Q: What does r2SCAN give for PdSb2 (space group Pnnm) (+2.4% uniaxial strain along [010])?
A: The a is 5.278 angstrom, the lattice parameter b is 6.739 angstrom, the c is 4.079 angstrom, the volumetric mass density is 8.011 g/cm³, the ⟨d_NN⟩ is 2.693 angstrom and the minimum first-shell coordination distance d_min of Sb is 2.693 angstrom.
When unstrained PdSb2 (pyrite, Pa-3) is measured, the density is 8.625 g/cm³ (298 K).

Q: What does PBEsol give for hexagonal Al5 Mn1 (space group P-62m) (+0.5% isotropic strain within the (0001) plane) (remark: without LO-TO splitting)?
A: The top zone-centre optical mode is 417 cm⁻¹.

Task: estimate the r2SCAN result for monoclinic Al3 Ca2 Ga1 Te8 (space group Pm).
Answer: volumetric mass density 4.619 g/cm³, ⟨d_NN⟩ 2.736 angstrom, a 6.682 angstrom, lattice parameter b 11.55 angstrom, c 6.687 angstrom and β (conventional cell) 119.3 deg

Task: estimate the HISS result for trigonal Al3 Fe2 (space group P-3m1).
Answer: calculated band gap 0.0 eV

Q: What does HSE06 give for tetragonal Ge1 Ir1 Si1 Ti1 (space group P4mm) (with the lattice vectors of RuIrGeSi)?
A: The N(E) within ~0.2 eV of E_F is 0.333 states/eV per atom and the ⟨v_F⟩ is 5.233 10⁵ m/s.

Task: estimate the r2SCAN result for rhombohedral Li3 S3 Sb1 Te1 (space group R3m).
Answer: hole effective mass (harmonic mean over directions) 1.622 m0

Task: estimate the WC result for rhombohedral C7 Hf5 Ti2 (space group R3m).
Answer: calculated lowest direct bandgap 0.670 eV

Task: estimate the MACE-MPA-0 (machine-learned potential) result for NbZr2SiC4 (space group P3m1).
Answer: ΔH_f 0.0 eV/atom

Q: What does PBEsol give for SrGa5 (space group P6/mmm)?
A: The volumetric mass density is 5.958 g/cm³, the ⟨d_NN⟩ is 2.798 angstrom, the a is 4.552 angstrom, the c is 6.774 angstrom and the average first-shell bond length around the Ga site is 3.022 angstrom.

Q: What does PBEsol+U give for Zn2SSe (space group P3m1)?
A: The energy relative to the R3m phase is 2.74 meV per atom.

Q: What does r2SCAN give for monoclinic Al2 As1 P1 Si2 (space group Cm)?
A: The ΔH_f is -0.4 eV/atom.

Task: estimate the LDA result for tetragonal I1 K2 Na1 O1 (space group P4/mmm) (remark: doubtful: it includes the strain energy of another functional's geometry).
Answer: ΔH_f -1.5 eV/atom

Task: estimate the r2SCAN result for rhombohedral Al2 Ga3 N1 P4 (space group R3m).
Answer: ΔH_f -0.5 eV/atom

Q: What does r²SCAN+D3(BJ)-ATM give for orthorhombic Cu1 Na1 Se1 (space group Cmcm) (under an applied pressure of 6 GPa)?
A: The atomic volume is 18 A^3/atom.
Experiment gives Cu1 Na1 Se1 (P4/nmm) at ambient pressure a volume of 19.11 Å³/atom (diffraction).

Q: What does HSE06+D3 give for orthorhombic Cl1 H2 Hg1 N1 (space group Pmma) (+1% axial strain in the [010] direction)?
A: The calculated lowest direct bandgap is 3.977 eV.

Q: What does PBEsol give for cubic As1 Nb1 Ru1 (space group F-43m)?
A: The static ε_r is 36.

Q: What does PBEsol give for monoclinic Cs1 Hg2 Rb1 S4 Tl2 (space group P2) (+0.5% isotropic strain within the (001) plane)?
A: The calculated band gap is 1.4 eV.

Task: estimate the WC result for rhombohedral rubidium hexafluorobromate (space group R-3m).
Answer: atomic volume 17 A^3/atom

Q: What does LDA (VWN) give for TiPtS2Se2 (space group P-3m1)?
A: The N(E) within ~0.2 eV of E_F is 0.349 states/eV per atom.

Q: What does optPBE-vdW give for cubic Cs2 K1 P1 (space group Fm-3m)?
A: The atomic volume is 40 A^3/atom.

Q: What does PBEsol give for triclinic Br3 I1 Nb2 O2 (space group P1) (remark: doubtful: it includes the strain energy of another functional's geometry)?
A: The ΔH_f is -1.7 eV/atom.

Task: estimate the optB88-vdW result for B1 yttrium nitride (-1.5% axial strain in the [001] direction).
Answer: lowest zone-center optical phonon frequency (negative if imaginary) 166.0 cm⁻¹

Task: estimate the r2SCAN result for trigonal S1 Se2 Sr3 (space group P-3m1) (-0.5% axial strain in the [1-100] direction).
Answer: lowest zone-center optical phonon frequency (negative if imaginary) 79.56 cm⁻¹

Q: What does r2SCAN give for monoclinic In1 Pd1 Pt1 (space group C2/m)?
A: The ΔH_f is -0.5 eV/atom.